First-principles data

crystal; space group; method; remark; mean free path of conduction electrons at 300 K limited by lattice vibrations alone [nm]; resistivity due to electron-phonon scattering at 300 K [μΩ·cm]; experiment
Ir3Fe9B4; Pm, no. 6; phonons alone in PBEsol, with the spins held in order, at 300 K; -; 2.1; 110.49; -
Mo3Mn3B4; Amm2; phonons alone in PBEsol, with the spins held in order, at 300 K; -; 5.4; 53.23; -
Al4Ga4Mn4Zr; I4/mmm, no. 139; phonons alone in PBEsol, with the spins held in order, at 300 K; -; 3.3; 57.44; -
Fe2MnAl; I4/mmm; phonons alone in PBEsol, with the spins held in order, at 300 K; relaxed again into space group I4/mmm; 1.0; 192.84; -
FePt5Ga2; Cmmm; phonons alone in PBEsol, with the spins held in order, at 300 K; -; 5.9; 59.28; -
AlFe2B2 MAB phase; -; phonons alone in PBEsol, with the spins held in order, at 300 K; -; 5.8; 31.79; resistivity = 230 μΩ cm (polycrystal, 295 K)
YCo3Ni2; P6/mmm; phonons alone in PBEsol, with the spins held in order, at 300 K; -; 15.0; 14.31; -
Ni14GaSn; P4/mmm; phonons alone in PBEsol, with the spins held in order, at 300 K; -; 20.6; 7.30; -
Ni7Si; Fm-3m; phonons alone in PBEsol, with the spins held in order, at 300 K; -; 26.1; 8.57; -
FeIr5; Cmmm; phonons alone in PBEsol, with the spins held in order, at 300 K; -; 4.5; 18.53; -
AlFe8; I4/mmm, no. 139; phonons alone in PBEsol, with the spins held in order, at 300 K; -; 6.7; 19.50; -
FeGe2; I4/mcm; phonons alone in PBEsol, with the spins held in order, at 300 K; -; 10.1; 45.41; resistivity = 140 μΩ cm (single crystal, along c, 295 K)
IrFe4; I4/m, no. 87; phonons alone in PBEsol, with the spins held in order, at 300 K; -; 7.5; 15.47; -
Mn2LaGe2; I4/mmm, no. 139; phonons alone in PBEsol, with the spins held in order, at 300 K; relaxed again to a volume 9% smaller than its try's; 1.7; 201.26; -
Ni4Mn; I4/m, no. 87; phonons alone in PBEsol, with the spins held in order, at 300 K; -; 36.3; 6.96; -
Au5Mn2; C2/m, no. 12; phonons alone in PBEsol, with the spins held in order, at 300 K; -; 17.2; 11.39; -